Simulation summary

Calculations on Cs₂SiSe₃ [C2/m] with GW (G0W0 from PBE) yield a computed band gap of 3.80 eV.

Calculations on AlVO₃ [R32] (+3% uniaxial strain parallel to [11-20]) with revPBE yield a net magnetic moment of 0.40 μB/atom.

Calculations on GaAlPAs [C2] with GGA-PBEsol yield a density of 3.911 g/cm³, a mean distance to the nearest neighbour of 2.394 Å, a lattice constant a of 7.863 Å, a lattice constant b of 22.25 Å, a lattice constant c of 5.560 Å and a β of the conventional cell of 135.0 °.

Calculations on Ta2S5 [Pbam] with MACE-MPA-0 (machine-learned potential) yield a shear modulus (Hill average) of 14.26 GPa, a Young's modulus (Hill average) of 35.63 GPa and an energy relative to the Pmm2 structure of -45.30 meV/atom.

Calculations on Zr₂LaNaO₆ [Fm-3m] with GGA-PBE yield an energy relative to the I-42m structure of 105.9 meV/atom.

With revPBE, we obtain for GeSi₇ [P-4m2] ((001) plane strained biaxially by -2%) a computed band gap of 0.39 eV.

With GW (G0W0 from PBEsol), we obtain for Ga3PAs2 [I-4m2] a computed band gap of 1.33 eV.

Calculations on Ta₂LuLaO₈ [C2] ((100) plane strained biaxially by -2.4%) with GGA-PBEsol yield an energy relative to the unstrained cell of 14.03 meV/atom and a mean in-plane stress, positive in tension of -7.500 GPa.

Calculations on InScN₂ [P4/mmm] with PET-OMat-S+D3(BJ) (machine-learned potential) yield a shear modulus (Hill average) of 118.5 GPa, a Young's modulus (Hill average) of 293.0 GPa, an elastic constant C11 of 370.2 GPa, an elastic constant C12 of 77.52 GPa, an elastic constant C13 of 118.1 GPa and an elastic constant C33 of 300.6 GPa.

Calculations on Na2TaNbO6 [P4/mmm] with GGA-PBEsol yield a bulk modulus of 201 GPa.

With GGA-PBE, we obtain for Co₄GeSi [R-3m] a density of states within about 0.2 eV of the Fermi level of 1.383 states/eV per atom, a spin polarisation near the Fermi level of -44.80 % and a largest spin moment on one atom of 0.467 μB.

With PBE+D3(BJ), we obtain for MoSSe [P6₃mc] a volume of 18.4 Å³/atom.

With r²SCAN, we obtain for SnWO5 [I4mm] a formation energy of -1.85 eV/atom.

With GGA-PBEsol, we obtain for WHfN₂ [P-6m2] (shear strain of +1.12% between the [0001] and [11-20] directions) a mean distance to the nearest neighbour of 2.166 Å, a shortest distance from Hf to its first shell of neighbours of 2.278 Å and a longest distance from Hf to its first shell of neighbours of 2.308 Å.

With Stillinger-Weber (force field), we obtain for Cd₄SSe₂Te [Pmm2] a lowest optical phonon at the zone centre (negative if imaginary) of 60.38 cm⁻¹.

Experimentally, unstrained TaInO4 (P2/c) has a highest zone-centre phonon of 829 cm⁻¹ (powder, Raman scattering). Calculations on TaInO₄ [Cmmm] ((100) in-plane biaxial strain of +2%, no out-of-plane cell relaxation) with GGA-PBE (remark: without LO-TO splitting) yield a highest zone-center phonon frequency of 741 cm-1.

With GW (G0W0 from PBE), we obtain for SnHfS₄ [P-3m1] ((0001) plane strained biaxially by -1.2%) a computed band gap of 1.94 eV.

In the lab, AlN (P63mc) shows an electronic permittivity of 4.6. With r²SCAN, we obtain for wurtzite AlN [P63mc] a lowest optical phonon at the zone centre (negative if imaginary) of 249.3 cm⁻¹ and a mean electronic relative permittivity of 4.201.

Calculations on AlGa₂Sb₃ [I-4m2] with r²SCAN (remark: doubtful: it includes the strain energy of another functional's geometry) yield a formation energy of -0.24 eV/atom.

With PBEsol+D3(BJ), we obtain for Cd₆S₃Se₂Te [Cm] a mean electron effective mass of 0.08 m_e.

With PBE+U, we obtain for ZrV6Pb2O18 [P1] a formation energy of -2.33 eV/atom.

With MACE-MPA-0+D3(BJ) (machine-learned potential), we obtain for CdRb₂SeSO₆ [R-3m] (R-3m-type order, 100% pairs of dissimilar atoms) a formation energy of -1.62 eV/atom.

With GFN1-xTB (tight binding), we obtain for TiMoS2Se2 [P3m1] (+0.5% uniaxial strain along [11-20]) (remark: doubtful: it relaxed to a cell whose proportions differ from the given one's by over 8%) a density of states within about 0.4 eV of the Fermi level of 0.456 states/eV per atom, an energy relative to the unstrained cell of 0.214 meV/atom and a uniaxial stress, positive in tension of 0.541 GPa.

Calculations on Ga₂Al₂P₃As [Pm] (pressurized to 2 GPa) with GGA-PBE yield a volume of 21.2 Å³/atom.